1. Ag2Li, film with its surfaces parallel to the (001) planes, thickness ≈ 14 Å, indexed as {0001} in the underlying hexagonal cell, Cd substituted for the outermost Ag: PBE+D3(BJ) calculated band-gap energy 0.00 eV
2. tetragonal ordered Ta0.5Nb0.5C(110) slab in P4/mmm, film 4.4 angstroms in thickness: r2SCAN calculated band-gap energy 0.00 eV
3. MgZnO2 in R3m, (11-20) surface, 9.8 Å film: LDA calculated band-gap energy 1.78 eV [measured: Mg0.5Zn0.5O (alloy): band gap = 4.5 eV (film)]
4. rhombohedral GaInO4Zn(11-20) slab in R3m, film 8.3 angstroms in thickness: revPBE+D3 calculated band-gap energy 1.60 eV [measured: bulk GaInO4Zn (phase not stated): band gap = 3.4 eV]
5. Cu2Sb, film with its surfaces parallel to the (001) planes, about 12 Å thick, with tin in place of the outermost antimony: PBE calculated band-gap energy 0.00 eV
6. triclinic Ga3O6Sc in P1: HSE03 calculated band-gap energy 3.96 eV
7. FeSi-type CoSi(001) slab, film 11.0 angstroms in thickness: WC calculated band-gap energy 0.00 eV
8. CrSBr in Pmmn, sheet, 2 layers: HSE03 calculated band-gap energy 1.60 eV [measured: CrSBr (Pmmn): optical gap = 1.33 eV (film, 3 layers, 4 K, micro-photoluminescence)]
9. rhombohedral ordered LaIn0.5Ga0.5O3 in R-3: PBE+D3 calculated band-gap energy 3.42 eV
10. HfReSi in P-62m, (10-10) surface, 6.0 Å film: optB88-vdW calculated band-gap energy 0.00 eV
11. TiPt8 in I4/mmm, (001) surface, 3.9 Å film: r2SCAN calculated band-gap energy 0.00 eV
12. NiAs-type PtSb(11-20) slab in P6_3/mmc, film 8.5 angstroms in thickness: PBE calculated band-gap energy 0.00 eV [measured: bulk PtSb (B8_1, P63/mmc): band gap = 0 eV (a metal, no gap)]
13. tetragonal AuIn(110) slab in P4/mmm, film 13.0 angstroms in thickness: PBEsol calculated band-gap energy 0.00 eV [measured: bulk AuIn (phase not stated): band gap = 0 eV (a metal, no gap)]
14. CaBGeP, (100) film, about 8 Å thick (on the ordered crystal's own axes), with Zr for the outermost Ge: PBEsol calculated band-gap energy 0.26 eV
15. orthorhombic MoP2Ti(010) slab in Imm2, film 6.6 angstroms in thickness: r2SCAN calculated band-gap energy 0.00 eV
16. Zn2CdS3 in Cmc21: r2SCAN calculated band-gap energy 2.17 eV